Crystal & Symmetry & Case & experiment & Method & Theoretical band gap [eV] \\
\hline
BaAlBO3F2 & P-62c & -1.5% biaxial strain in the (0001) plane, other dimensions held & unstrained BaAlBO3F2 (P-62c): optical gap 7.52 eV (UV absorption edge) & PBEsol & 6.43 \\
γ-InSe & R3m & - & band gap 1.26 eV (γ, single crystal, 300 K, direct) & HSE06@PBE & 0.85 \\
Ga5AsSb4 & Imm2, no. 44 & uniaxial strain ε = -1.5% along [100] & unstrained GaAs0.2Sb0.8 (alloy, F-43m): band gap 0.68 eV (polycrystal, 300 K, optical) & PBE & 0.00 \\
Zr4VCr2N7 & C2/m, no. 12 & - & - & PW91 & 0.00 \\